According to PBE+D3(BJ), a 2D sheet of InGaSe2 (No. 160) (N = 4 layers) (remark: doubtful) has a VBM depth below vacuum of 5.62 eV.

According to PBE, the (110) facet of Mg3ZnO4 (No. 123) (10.6 Å thick) has a VBM depth below vacuum of 4.61 eV.

At the HSE06@PBE level, the (010) facet of SiO2 (No. 33) (10.6 Å thick) shows a VBM depth below vacuum of 9.42 eV. Experimentally, SiO2 (amorphous) has an ionisation energy of 9.4 eV.

According to HSE06@PBE, the (010) surface of Ga2AlPAs2 (Cm) (7.9 Å film) has a VBM depth below vacuum of 5.64 eV.

At the PBE level, the (11-20) facet of Mg4S2SeTe (No. 156) (8.4 Å thick) shows a VBM depth below vacuum of 5.88 eV.

At the PBEsol level, the (11-20) surface of Ga2NP (R3m) (3.5 Å film) shows a VBM depth below vacuum of 5.73 eV.

At the PBE level, the (110) surface of Li2ClBr (P4/mmm) (21.4 Å film) shows a VBM depth below vacuum of 6.86 eV.

According to PBEsol, a 2D sheet of BiSb3Se4Te2 has a VBM depth below vacuum of 5.55 eV.

According to HSEsol, the (110) surface of rock-salt BaTe (Fm-3m) (14.7 Å film) has a VBM depth below vacuum of 4.48 eV. As measured, BaTe (cubic, Fm-3m) has an ionisation energy of 4.8 eV (298 K, photoelectric threshold).

According to BLYP, the (100) surface of ZrO2 (P42/nmc) (7.2 Å film) has a VBM depth below vacuum of 5.85 eV.

At the rev-vdW-DF2 level, a 2D sheet of orthorhombic GeS (N = 2 layers) shows a VBM depth below vacuum of 5.12 eV. Experiment gives GeS (orthorhombic (GeS-type, Pnma)) an ionisation energy of 5.7 eV (photoemission).

At the PBEsol+D3(BJ) level, the (110) surface of rock-salt BaS (Fm-3m) (13.7 Å film) shows a VBM depth below vacuum of 3.83 eV. In the lab, BaS (cubic, Fm-3m) shows an ionisation energy of 4.9 eV (298 K, photoelectric threshold).

According to HSE03, a neutral As-on-P antisite (site 1 of 3) in a sheet of Si2AsP (36-atom supercell) (remark: doubtful) has a VBM depth below vacuum of 5.95 eV.

According to LDA, the (100) facet of TiWO5 (No. 31) (7.6 Å thick) has a VBM depth below vacuum of 7.13 eV.

According to PBE, the (11-20) facet of In4GaAs2Sb3 (No. 160) (4.5 Å thick) has a VBM depth below vacuum of 4.96 eV.

At the PBE level, the (11-20) facet of rhombohedral LaOF (6.0 Å thick) shows a VBM depth below vacuum of 4.51 eV.

According to LDA, a 2D sheet of HfSnS4 (No. 12) (1 layer thick) has a VBM depth below vacuum of 6.68 eV.

At the rVV10 level, the (100) facet of GeSc2Se2Te2 (No. 44) (5.7 Å thick) shows a VBM depth below vacuum of 4.90 eV.

According to PBEsol, the (100) facet of CaLaAlO4 (No. 107) (5.6 Å thick) has a VBM depth below vacuum of 4.04 eV.

At the PBE level, a (10-10)-oriented slab of ZnO (t ≈ 11 Å, outermost Zn atoms replaced with Cd) shows a VBM depth below vacuum of 5.06 eV.

According to HSE06@PBE, a sheet of Ge2BiSb3Te8 (Pm) (1 layer) (remark: doubtful) has a VBM depth below vacuum of 5.31 eV.

At the PBEsol level, a 2D sheet of orthorhombic GeSe (N = 3 layers) shows a VBM depth below vacuum of 4.57 eV. Measurements on GeSe (orthorhombic (GeS-type, Pnma)) find an ionisation energy of 5.47 eV (photoemission).

At the PBE level, a 2D sheet of WMoS4 (No. 12) (N = 2 layers) shows a VBM depth below vacuum of 5.36 eV.

At the PBEsol level, a sheet of GeSb2Te4 shows a VBM depth below vacuum of 4.85 eV.